{"formula": "In2ZnY2Li", "sg": "P-6m2", "xc": "DFT (PBE)", "formation energy [eV per atom]": -0.4}
{"formula": "PdPtFe2", "sg": "Pmmm", "xc": "DFT (PBE)", "density of states within about 0.2 eV of the Fermi level [states/eV per atom]": 0.629, "mean Fermi velocity [10⁵ m/s]": 4.528, "spin polarisation near the Fermi level [%]": -45.88, "largest spin moment on one atom [μB]": 2.859}
{"formula": "β-AgI", "sg": "P63mc", "case": "started as wurtzite", "xc": "r2SCAN meta-GGA", "calculated smallest direct gap [eV]": 1.793, "lab value": "band gap = 2.8 eV"}
{"formula": "gaspéite (nickel carbonate)", "case": "uniaxially strained by +2% along [11-20]", "xc": "r2SCAN meta-GGA", "lattice constant a [Å]": 4.602, "lattice constant c [Å]": 14.52, "density [g/cm³]": 4.387, "mean distance to the nearest neighbour [Å]": 1.445, "shortest distance from O to its first shell of neighbours [Å]": 1.291, "longest distance from O to its first shell of neighbours [Å]": 1.292, "lab value": "unstrained NiCO3 (calcite type, R-3c): a = 4.598, c = 14.723 Å (299 K, X-ray diffraction), density = 4.39 g/cm³"}